Formula  Space group  System  Method  Computed band gap [eV]  measured
SiAsS  P1̄, triclinic  +1.2% uniaxial strain along [100]  DD-r²SCANH  2.27  -
Rh₃Al  P4/mbm, tetragonal  -  PBEsol+DMFT  0.00  -
Rb₂YSbTe₄  P2/m, monoclinic  -  DSH  1.94  -
Pb₃Zn₂SeSTe₃  Cm, monoclinic  -  TM  0.79  -
CuPt-ordered InGaAs2  R3m  -  TASK  0.60  Ga0.5In0.5As (alloy, F-43m): band gap 0.75 eV
TiRe3S5Te3  P3m1  -  HSE06+D3(BJ)  0.00  -
Li₂GeSSe₂  Imm2, orthorhombic  -  LC-ωPBE  6.10  -
WZrTa₂Ge₂  I4mm, tetragonal  on the lattice of HfZrTa2Ge2  r²SCAN-L  0.00  -
ordered Sn₀.₄Si₀.₂Ge₀.₄  R3m, rhombohedral  at 4 GPa  DFT-LDA  0.00  -
ordered Cd₀.₅Zn₀.₅Te  Pmm2, orthorhombic  +1% biaxial strain in the (001) plane  DFT (PBEsol)  0.83  -
ScZn₃  Pm3̄m, cubic  -  HSEsol  0.00  -
WMoSi₂C₄  P3m1, trigonal  -1% uniaxial strain along [0001]  HISS  0.00  -
LiHg2BSe4  I-4  -  HSE06 hybrid DFT  1.64  -
half-Heusler ZrIrAs  F4̄3m, cubic  -  SCAN+rVV10  0.40  -
LaRuIn₅  P4/mmm, tetragonal  -  WC  0.00  -
SrCu₂O₄  Pmna, orthorhombic  on the lattice of CaCu2O4  HSE06 hybrid DFT  2.47  -
Al₂S₂IBr  Cm, monoclinic  +2.4% shear strain between [010] and [100]  HSE06+D3  2.84  -
Zr2Si  P-62m  -  OFR2  0.00  Zr2Si (tetragonal, I4/mcm): band gap 0 eV (metallic, no gap)
cubic gallium nitride  -  -3% biaxial strain in the (110) plane  rMS-RPBEl  1.81  unstrained GaN (zincblende, F-43m): band gap 3.3 eV (0 K, direct)
Na2GeBr4  Cmmm  -  MS1  3.06  -
Ta₂VC  P6₃/mmc, hexagonal  -  PBEsol+DMFT  0.00  -
copper scandium oxide  C2/m, monoclinic  -  r²SCAN-L  2.35  CuScO2 (phase not stated): optical gap 3.3 eV
NiB  C2/m  -  DFT (PBEsol)  0.00  NiB (Cmcm): band gap 0 eV (metallic, no gap)
EuAgSeF  P4/nmm, tetragonal  +3% uniaxial strain along [110], other dimensions held  DFT (PBEsol)  0.00  unstrained EuAgSeF (P4/nmm): band gap 2.11 eV (powder, diffuse reflectance spectroscopy)